Calculated properties

Q: What does DFT-LDA give for ordered Sn0.25Ge0.75Se [Pm, no. 6] (+3% biaxial strain in the (001) plane, other dimensions held)?
A: The calculated band-gap energy is 0.76 eV.

Task: estimate the HSEsol result for HgMg2SeTe2 [P3m1, no. 156].
Answer: calculated band-gap energy 1.33 eV

Task: estimate the GGA-PBE result for Hf2N5W3 [I4/mmm, no. 139].
Answer: calculated band-gap energy 0.00 eV

Task: estimate the PBE+D3(BJ) result for ordered W0.5Mo0.5S1.75Se0.25 [P3m1, no. 156] (+2% biaxial strain in the (0001) plane, other dimensions held).
Answer: calculated band-gap energy 0.28 eV

Task: estimate the GGA-PBEsol result for CrPbSTe [R3m] (remark: not the ground state).
Answer: calculated band-gap energy 0.00 eV

Q: What does GLLB-SC give for ordered Si0.5Ge0.5 [Cm, no. 8] (-3% uniaxial strain along [100])?
A: The calculated band-gap energy is 0.34 eV.
Measurements on Si0.5Ge0.5 (alloy, amorphous) find an optical gap of 1.45 eV (film, hydrogenated a-Si,Ge:H, about 50 at.% Ge, glow discharge, Tauc plot).

Q: What does PBEsol0 give for Ge2Sc2Te5 [P-3m1, no. 164] (at 4 GPa)?
A: The calculated band-gap energy is 1.29 eV.

Q: What does DFT-LDA give for Ga3AlSb4 [Amm2] (+1% uniaxial strain along [010])?
A: The calculated band-gap energy is 0.17 eV.

Task: estimate the GGA-PBE result for mohite (Cu2S3Sn).
Answer: calculated band-gap energy 0.00 eV

Q: What does r²SCAN give for W3MoS8 [Pm]?
A: The calculated band-gap energy is 0.00 eV.
As measured, Mo0.25W0.75S2 (alloy, P63/mmc) has an optical gap of 1.9 eV (1 layer, reflectance contrast at room temperature).

Task: estimate the HSE result for Ba2O6SbTa [P4/mmm, no. 123].
Answer: calculated band-gap energy 0.00 eV

Q: What does PBE+D3(BJ) give for SeTeV [P3m1, no. 156]?
A: The calculated band-gap energy is 0.00 eV.

Q: What does HSE give for F6Li2Ti [P4_2/mnm, no. 136]?
A: The calculated band-gap energy is 6.70 eV.

Task: estimate the PBE0 result for BrMg2P [R3m, no. 160] (on the lattice of Mg2AsBr).
Answer: calculated band-gap energy 1.82 eV

Task: estimate the HSE result for ordered GaTe0.5S0.5 [Fmmm, no. 69].
Answer: calculated band-gap energy 0.30 eV

Q: What does GGA-PBE give for FeSbV [F-43m, no. 216] (on the lattice of NbFeSb)?
A: The calculated band-gap energy is 0.32 eV.

Q: What does HSE06@PBE give for Nb2O5 [P2/m, no. 10]?
A: The calculated band-gap energy is 3.57 eV.
Experimentally, it has a band gap of 3.1 eV (monoclinic, powder, diffuse reflectance spectroscopy).

Q: What does GGA-PBE give for a sheet of Sb6STe8?
A: The calculated band-gap energy is 0.58 eV.

Task: estimate the rev-vdW-DF2 result for B7GaP8 [Pmm2, no. 25].
Answer: calculated band-gap energy 0.20 eV

Task: estimate the GW (G0W0 from PBEsol) result for ordered Sc0.5Ga0.5N [P3m1, no. 156] (at 3 GPa).
Answer: calculated band-gap energy 3.00 eV

Task: estimate the GGA-PBE result for MoOsTa2 [Fm-3m, no. 225].
Answer: calculated band-gap energy 0.00 eV

Task: estimate the HSE06@PBE result for Sb4S3Se3 [Pmc21] (remark: doubtful: the step to a band edge, which was taken from another method's bands, may not hold here).
Answer: calculated band-gap energy 1.33 eV
In the lab, Sb4S3Se3 (alloy, Pnma) shows a band gap of 1.33 eV (nanostructure, optical absorption).

Task: estimate the LDA+SOC result for AgAlTe2 [R-3m, no. 166].
Answer: calculated band-gap energy 0.00 eV
As measured, AgAlTe2 (I-42d) has a band gap of 2.27 eV (300 K, room-temperature measurement quoted from Tell et al.).

Q: What does HSE06@PBE give for ordered Sn0.25Ge0.75O2 [Immm, no. 71]?
A: The calculated band-gap energy is 3.00 eV.